Computed values

When As2 Ga2 In1 Sb1 (space group Cm, no. 8) is calculated with PET-OMat-S (machine-learned potential) (remark: without LO-TO splitting), the highest phonon wavenumber at q = 0 (without LO–TO splitting) is 241 cm-1.

We ran GGA-PBE on CuPt-ordered Ga2PAs (space group R3m, no. 160) (remark: without LO-TO splitting) and found that its highest phonon wavenumber at q = 0 (without LO–TO splitting) is 337 cm-1.

We ran GGA-PBE on As2 Ga1 Sb1 (space group R3m, no. 160) (remark: without LO-TO splitting) and found that its highest phonon wavenumber at q = 0 (without LO–TO splitting) is 262 cm-1.

We ran LDA on wurtzite InN (remark: without LO-TO splitting) and found that its highest phonon wavenumber at q = 0 (without LO–TO splitting) is 571 cm-1. As measured, InN (F-43m) has a highest zone-centre phonon of 457 cm⁻¹ (film, Raman scattering).

We ran GGA-PBE on Fe1 O3 Y1 (space group Pm-3m, no. 221) (remark: without LO-TO splitting) and found that its highest phonon wavenumber at q = 0 (without LO–TO splitting) is 705 cm-1.

When YScN2 (space group P3m1) is calculated with PET-MAD-S 1.6 (machine-learned potential) (remark: without LO-TO splitting), the highest phonon wavenumber at q = 0 (without LO–TO splitting) is 609 cm-1.

We ran MACE-MPA-0+D3(BJ) (machine-learned potential) on Cd2 Hg1 S3 (space group Imm2, no. 44) (remark: without LO-TO splitting) and found that its highest phonon wavenumber at q = 0 (without LO–TO splitting) is 277 cm-1.

We ran GFN1-xTB (tight binding) on Al3 In1 P4 (space group P-43m, no. 215) (+1% biaxial strain in the (001) plane, other dimensions held) (remark: without LO-TO splitting) and found that its highest phonon wavenumber at q = 0 (without LO–TO splitting) is 347 cm-1.

We ran GFN1-xTB (tight binding) on zinc-blende AlAs (-2% biaxial strain in the (001) plane) (remark: without LO-TO splitting) and found that its highest phonon wavenumber at q = 0 (without LO–TO splitting) is 351 cm-1. In experiments on unstrained AlAs (zinc blende, F-43m), the highest zone-centre phonon is 363 cm⁻¹ (Raman).

We ran LDA on a two-dimensional structure of Se1 Sn1 (+4.8% biaxial strain in its plane) (remark: without LO-TO splitting) and found that its highest phonon wavenumber at q = 0 (without LO–TO splitting) is 211 cm-1.

When La1 Lu2 O6 Y1 (space group R32, no. 155) is calculated with SevenNet-0 (machine-learned potential) (remark: without LO-TO splitting), the highest phonon wavenumber at q = 0 (without LO–TO splitting) is 629 cm-1.

We ran MACE-MPA-0 (machine-learned potential) on BaPbHf2O6 (space group P4/mmm) (remark: without LO-TO splitting) and found that its highest phonon wavenumber at q = 0 (without LO–TO splitting) is 737 cm-1.

We ran GGA-PBE on Cd1 Se2 Zn1 (space group P-4m2, no. 115) (remark: without LO-TO splitting) and found that its highest phonon wavenumber at q = 0 (without LO–TO splitting) is 185 cm-1.

We ran GGA-PBEsol on O3-NaScO2 (space group R-3m, no. 166) (remark: without LO-TO splitting) and found that its highest phonon wavenumber at q = 0 (without LO–TO splitting) is 528 cm-1.

We ran r²SCAN on rock-salt ZrN (space group Fm-3m) (-1.5% biaxial strain in the (001) plane) (remark: without LO-TO splitting) and found that its highest phonon wavenumber at q = 0 (without LO–TO splitting) is 529 cm-1.

We ran GGA-PBEsol on Ba2 O6 Sn1 Zr1 (space group Fm-3m, no. 225) (remark: without LO-TO splitting) and found that its highest phonon wavenumber at q = 0 (without LO–TO splitting) is 771 cm-1.